Computed values

Calculations on the (100) surface of Cs3H2F in I4/mmm (4.3 Å film) with HSEsol yield a theoretical minimum direct band gap of 3.332 eV. With HSE06+D3(BJ), we obtain for Sb6S2Se2Te5 in No. 12 a theoretical minimum direct band gap of 0.662 eV. With DFT (LDA), we obtain for a (11-20)-oriented surface of CsGaBiH in No. 156 (9.1 Å film) a theoretical minimum direct band gap of 1.079 eV. Calculations on a sheet of HfS2Cl2 in C2/m (2 layers) with HSE06+D3 yield a theoretical minimum direct band gap of 2.790 eV. With HISS+SOC, we obtain for a (11-20)-oriented surface of MgPb3S2Se2 in No. 160 (10.3 Å film) a theoretical minimum direct band gap of 0.927 eV. With rVV10, we obtain for an ultrathin sheet of ordered PtS0.5Se1.5 in No. 11 (2 layers) a theoretical minimum direct band gap of 0.671 eV. With hybrid DFT (HSE06), we obtain for a (110)-oriented surface of InGa2Sb3 in No. 36 (8.6 Å film) a theoretical minimum direct band gap of 1.704 eV. With DFT (r2SCAN), we obtain for a (010)-oriented surface of Pb6S2SeTe3 in No. 12 (6.6 Å film) (remark: doubtful: the gap is so narrow that the bands may be crossed or inverted) a theoretical minimum direct band gap of 0.328 eV. Calculations on a (001)-oriented surface of ullmannite-type IrBiSe (9.4 Å film) with HSE12s+SOC yield a theoretical minimum direct band gap of 0.551 eV. With hybrid DFT (HSE06), we obtain for a (11-20)-oriented surface of NaLuSe2 in No. 166 (4.0 Å film) a theoretical minimum direct band gap of 3.472 eV. With DFT (r2SCAN), we obtain for Ti3Pt2NiGe3 in No. 156 a theoretical minimum direct band gap of 1.345 eV. With HISS, we obtain for the (11-20) surface of Cd3STe2 in P3m1 (4.4 Å film) a theoretical minimum direct band gap of 3.168 eV. With hybrid DFT (HSE06), we obtain for a (110) slab of RbScO2 (about 10 Å thick (on the ordered crystal's own axes), with Cs for the outermost Rb) a theoretical minimum direct band gap of 3.768 eV. With hybrid DFT (HSE06), we obtain for a (010)-oriented surface of SrSnS2 in No. 8 (5.9 Å film) a theoretical minimum direct band gap of 2.378 eV. Calculations on Ba4Bi2O in No. 107 with hybrid DFT (HSE06) yield a theoretical minimum direct band gap of 1.123 eV. Calculations on a (110)-oriented surface of ZnBr2 in No. 122 (8.2 Å film) with DFT (PBEsol) yield a theoretical minimum direct band gap of 3.193 eV. With DFT (PBEsol), we obtain for ordered PbSe0.5Te0.5 in No. 10 a theoretical minimum direct band gap of 0.270 eV. In experiments on PbSe0.5Te0.5 (alloy, Fm-3m), the band gap is 0.3 eV (300 K, optical gap). Calculations on a (001) slab of LuVO4 (about 8 Å thick (on the ordered crystal's own axes), with S for the outermost O) with DFT (PBEsol) yield a theoretical minimum direct band gap of 1.017 eV. With r²SCAN+D3(BJ), we obtain for Ga3N2P in No. 44 a theoretical minimum direct band gap of 0.640 eV. With hybrid DFT (HSE06), we obtain for CdHg3ZnTe5 in No. 44 a theoretical minimum direct band gap of 0.515 eV. Calculations on a (001)-oriented surface of CoGeTe in No. 61 (5.5 Å film) with HISS+SOC yield a theoretical minimum direct band gap of 1.026 eV. Measurements on bulk CoGeTe (orthorhombic, Pbca) find a band gap of 0.6 eV (approximate). Calculations on a (100)-oriented surface of Bi2S2Se in No. 71 (12.2 Å film) with rMS-RPBEl (remark: doubtful: the cells may differ in a second way, such as a distortion that only some of them made, so their differences needn't come from the stated change) yield a theoretical minimum direct band gap of 1.484 eV. With HISS, we obtain for a (11-20) slab of BaAlSnH (about 11 Å thick (on the ordered crystal's own axes), with F for the outermost H) a theoretical minimum direct band gap of 1.004 eV. Calculations on a (100)-oriented surface of Li2PtF6 in No. 136 (9.3 Å film) with hybrid DFT (HSE06) yield a theoretical minimum direct band gap of 1.069 eV.